DFT results

We ran SevenNet-0 (machine-learned potential) on intermetallic Mn14FeSn in Amm2 and found that its heat of formation is 0.1 eV per atom.

When B2PAs in R3m (-2.4% biaxial strain in the (10-10) plane) is calculated with DFT-HSE06, the calculated band-gap energy is 1.5 eV.

When ordered Zn0.6Hg0.4S0.8Te0.2 in Imm2 is calculated with optB88-vdW, the D(E) averaged from about 0.2 eV below to about 0.2 eV above E_F is 0.031 states/eV per atom.

When intermetallic Zr2Al3Ni in R-3m (keeping the Zr2Fe3Ni lattice) is calculated with BEEF-vdW, the D(E) averaged from about 0.2 eV below to about 0.2 eV above E_F is 0.930 states/eV per atom.

When NaGdO2 in R-3m is calculated with MACE-MPA-0 (machine-learned potential), the volume per atom is 15 Å3/atom. Experimentally, NaGdO2 (I41/amd) has a volume of 14.28 Å³/atom (diffraction).

We ran HISS on C4H6 in C2/m (biaxial ε_∥ = -1.5%, (001) plane) and found that its electron band mass is 0.64 mₑ.

When lanthanum nickel copper silicide (La2Ni4CuSi3) in P-4m2 (biaxial ε_∥ = -1%, (110) plane) is calculated with DFT-r2SCAN, the D(E) averaged from about 0.2 eV below to about 0.2 eV above E_F is 0.633 states/eV per atom, the E_strain is 0.811 meV atom⁻¹ and the ⟨σ_∥⟩ (tension positive) is -1.021 GPa.

When MoN4Na2Si in I-4 (biaxial ε_∥ = +4.5%, (001) plane) is calculated with DFT-HSE06 (remark: doubtful), the hole effective mass (harmonic mean over directions) is 1.774 mₑ.